DFT results

| Formula | Space group | System | Theory | net magnetic moment μ [μB per atom] | lab value |
|---|---|---|---|---|---|
| CeIrGe₃ | I4mm | - | r²SCAN | 0.1 | - |
| Fe₂Co₂Ni₅Au₃ | Cm | - | GGA-PBEsol | 1.0 | - |
| RhPtNi₂ (100) surface | I4̄m2 | 5.5 Å slab | r²SCAN | 0.8 | - |
| Ba₄FeCuO₄F₄ | Cmmm | - | GGA-PBEsol | 0.2 | - |
| ErPd₂Sn | Fm3̄m | - | OFR2 | 0.7 | - |
| Nb₂Ru | - | thin film exposing the (001) face, roughly 10 Å in thickness, outermost Nb sites occupied by V | MS0 | 0.8 | - |
| MgFeNi₂C | P4/mmm | - | r²SCAN | 0.4 | - |
| orthorhombic barium vanadium sulfide (110) surface | - | 23.0 Å slab | AM05 | 0.1 | - |
| MnNi₅ (100) surface | Cmmm | 3.5 Å slab | HSE | 1.5 | - |
| WCoPt₂ (100) surface | I4/mmm | 7.5 Å slab | HSE03 | 0.4 | - |
| CaNi₂Ga₂ | - | thin film exposing the (100) face, roughly 8 Å in thickness, outermost Ca sites occupied by Eu | GGA-PBEsol | 0.7 | - |
| double perovskite Ca₂CrSbO₆ | - | - | WC | 0.3 | saturation moment per atom = 0.236 μB (powder, 5 K, magnetometry) |
| Hf₃Mn₂Fe (101) surface | P4/mmm | 11.8 Å slab | GGA-PBEsol | 0.4 | - |
| FeN₂ (iron dinitride) | Pnnm | (010) facet, 9.1 Å slab | GGA-PBEsol | 0.3 | - |
| MnGa3 | Fmmm | - | HSE | 1.0 | - |
| FeNiZn₂ (110) surface | P4/mmm | 5.5 Å slab | r2SCAN+rVV10 | 0.6 | - |